| formula | space group | case | functional | remark | result | measured |
|---|---|---|---|---|---|---|
| cubic perovskite BaNbO₃ | - | - | r²SCAN | - | lattice constant a 4.099 Å; crystallographic density Dx 6.707 g cm⁻³; avg. NN distance rNN 2.219 Å; average bond length from Nb to its 6 closest atoms 2.050 Å | a = 4.093 Å (perovskite, second of two samples, powder diffraction) |
| BaPt₂P | I4₁/amd | sulfur on the phosphorus site (SP), 1 out of 8 | r²SCAN | - | lattice constant a 5.246 Å; length of lattice vector c 15.22 Å; mean distance between the dopant and its 4 nearest neighbours 2.374 Å; per-atom volume change ΔV/V0 0.066 % | - |
| ScPt₆In | P4/mmm | - | r²SCAN | - | lattice constant a 4.005 Å; length of lattice vector c 7.987 Å | - |
| CdZnSeTe | Cc | indium on the zinc site (InZn), 1 out of 8 | r²SCAN | - | lattice constant a 8.743 Å; b-axis length 8.722 Å; length of lattice vector c 7.524 Å; mean distance between the dopant and its 4 nearest neighbours 2.811 Å; per-atom volume change ΔV/V0 2.536 % | - |
| Fe9PtNi2 | P4/mmm | Cu substituting for Fe (next to 8 Fe), 1 in 18 | GGA-PBEsol | - | lattice constant a 3.552 Å; length of lattice vector c 10.73 Å; mean distance between the dopant and its 8 nearest neighbours 2.502 Å; per-atom volume change ΔV/V0 -2.437 % | - |
| La₆Ir₂CoAu | R3 | rhodium on the iridium site (RhIr) (next to 1 Au and 6 La), 1 out of 6 | r²SCAN | - | lattice constant a 7.227 Å; length of lattice vector c 20.05 Å; mean distance between the dopant and its 7 nearest neighbours 2.962 Å; per-atom volume change ΔV/V0 -0.469 % | - |
| ZnCd₄S₂Te₃ | Cm | - | HSE06 | - | lattice constant a 7.595 Å; b-axis length 4.387 Å; length of lattice vector c 18.14 Å; crystallographic density Dx 5.338 g cm⁻³; avg. NN distance rNN 2.604 Å; ⟨dNN⟩ for Zn 2.344 Å | - |
| Mg₂Hf₂Pt₃ | R3m | cadmium on the magnesium site (CdMg) (13-fold site), 1 out of 8 | r²SCAN | - | lattice constant a 4.527 Å; length of lattice vector c 21.99 Å; mean distance between the dopant and its 13 nearest neighbours 3.006 Å; per-atom volume change ΔV/V0 0.514 % | - |
| TiIr3 | P63/mmc | Nb substituting for Ti, 1 in 6 | r²SCAN | - | lattice constant a 5.493 Å; length of lattice vector c 4.413 Å; mean distance between the dopant and its 12 nearest neighbours 2.745 Å; per-atom volume change ΔV/V0 0.588 % | - |
| MoPd₄ | I4/m | - | r²SCAN | - | lattice constant a 6.205 Å; length of lattice vector c 3.846 Å | - |
| BaHfN₂ | P4/nmm | indium on the hafnium site (InHf), 1 out of 8 | r²SCAN | - | lattice constant a 4.137 Å; length of lattice vector c 8.404 Å; mean distance between the dopant and its 5 nearest neighbours 2.266 Å; per-atom volume change ΔV/V0 0.389 % | - |
| Ga₃AlP₂As₂ | Cmm2 | germanium on the phosphorus site (GeP), 1 out of 8 | r²SCAN | - | lattice constant a 7.896 Å; b-axis length 7.889 Å; length of lattice vector c 5.575 Å; mean distance between the dopant and its 4 nearest neighbours 2.424 Å; per-atom volume change ΔV/V0 0.860 % | - |
| Mn2CoAl | F-43m | Hg substituting for Al, 1 in 8 | r²SCAN | doubtful: the run may have ended in a false, metastable or unconverged electronic or spin state | lattice constant a 5.926 Å; mean distance between the dopant and its 8 nearest neighbours 2.653 Å; per-atom volume change ΔV/V0 0.992 % | - |
| orthorhombic GeS | - | - | r²SCAN+rVV10 | - | lattice constant a 10.59 Å; b-axis length 3.605 Å; length of lattice vector c 4.414 Å; crystallographic density Dx 4.128 g cm⁻³; avg. NN distance rNN 2.423 Å; mean interlayer distance 5.293 Å | a = 10.494, b = 3.642, c = 4.305 Å (orthorhombic layered, single crystal, 300 K, single-crystal XRD, on the paper's own axes), density = 4.24 g/cm³ (orthorhombic, single crystal, calculated from X-ray cell) |
| Sc₃Bi₂Se | C2/m | lead on the bismuth site (PbBi) (site 2 of 3), 1 out of 12 | r²SCAN | - | lattice constant a 7.140 Å; b-axis length 12.34 Å; length of lattice vector c 7.163 Å; mean distance between the dopant and its 6 nearest neighbours 2.901 Å; per-atom volume change ΔV/V0 -0.127 % | - |
| Mg2SnSiP4 | I-4 | - | HSE06 | - | lattice constant a 5.796 Å; length of lattice vector c 10.87 Å | - |